Simulation summary

Q: What does PBEsol give for monoclinic HfVGe4 [C2/m, monoclinic]?
A: The atomic volume is 16.0 Å³ per atom.

Task: estimate the HSE06 result for tetragonal Y3Si2 [P4/mbm, tetragonal] (in the unit cell of Sc3Si2).
Answer: calculated band gap 0.00 eV

Task: estimate the PBEsol result for inverse spinel ferrosoferric oxide (uniaxial strain ∥ [001]: -1.5%) (remark: doubtful).
Answer: lowest q = 0 optical phonon frequency ν_opt (minus sign if imaginary) 171.9 cm^-1

Task: estimate the r2SCAN result for trigonal AlIn6GaN8 [P3m1, trigonal].
Answer: ΔEf -0.28 eV per atom

Task: estimate the PBEsol+SOC result for tetragonal Fe2Co3Ni [P4mm, tetragonal].
Answer: electronic DOS in a window of about ±0.2 eV centered on the Fermi energy 1.002 states/eV per atom, largest local magnetic moment (spin contribution) 2.512 Bohr magnetons and maximum on-site orbital magnetic moment (absolute value) 0.083 Bohr magnetons

Task: estimate the PBEsol result for hexagonal silver aluminium oxide [P63/mmc, hexagonal] (+2.25% strain along the [1-100] axis, no transverse cell relaxation).
Answer: elastic strain energy 4.628 meV per atom and uniaxial stress (tension positive) 6.282 GPa

Q: What does r²SCAN+SOC give for Ti4AuSiC2 [P-6m2]?
A: The ΔEf is -0.85 eV per atom.

Task: estimate the r2SCAN result for monoclinic lutetium disilicate [C2/m, monoclinic] (biaxially strained by +1.5% in the (100) plane).
Answer: maximum distance from Si to its first-shell neighbors 1.640 angstrom and strain perpendicular to the (100) plane -1.240 %

Q: What does HISS give for rhombohedral CrMo4 [R-3m, rhombohedral]?
A: The atomic volume is 14.6 Å³ per atom.

Task: estimate the r²SCAN+D3(BJ) result for trigonal Re3SnS6Se2 [P3m1, trigonal].
Answer: ΔEf -0.29 eV per atom

Task: estimate the PET-MAD-S 1.6 (machine-learned potential) result for rhombohedral Rb2I2BrCl3 [R3m, rhombohedral].
Answer: ΔEf -1.29 eV per atom

Task: estimate the r²SCAN+D3(BJ) result for rhombohedral zinc silicon nitride [R3m, rhombohedral].
Answer: lattice parameter along the a axis 3.044 angstrom, c-axis length 15.49 angstrom, mass density 4.867 g/cm^3, average nearest-neighbor distance 1.770 angstrom, smallest first-neighbour distance of nitrogen 1.640 angstrom and maximum distance from N to its first-shell neighbors 2.092 angstrom

Task: estimate the WC result for monoclinic Sr2CrNbO6 [C2/m, monoclinic] (uniaxial strain ∥ [010]: +3%) (remark: not the ground state).
Answer: largest local magnetic moment (spin contribution) 2.637 Bohr magnetons

Q: What does RS-DDH give for ε-indium(II) selenide (uniaxial strain ∥ [11-20]: +1%)?
A: The calculated band gap is 1.13 eV.
When unstrained InSe (P-6m2) is measured, the band gap is 1.31 eV (4 K, near-band-edge photoluminescence peak).

Task: estimate the HSEsol result for La2CuPtAu2Ge4 [C222].
Answer: calculated band gap 0.00 eV

Q: What does PBEsol give for Mg2PbGeN4 [Pmn21]?
A: The lowest q = 0 optical phonon frequency ν_opt (minus sign if imaginary) is 74.80 cm^-1.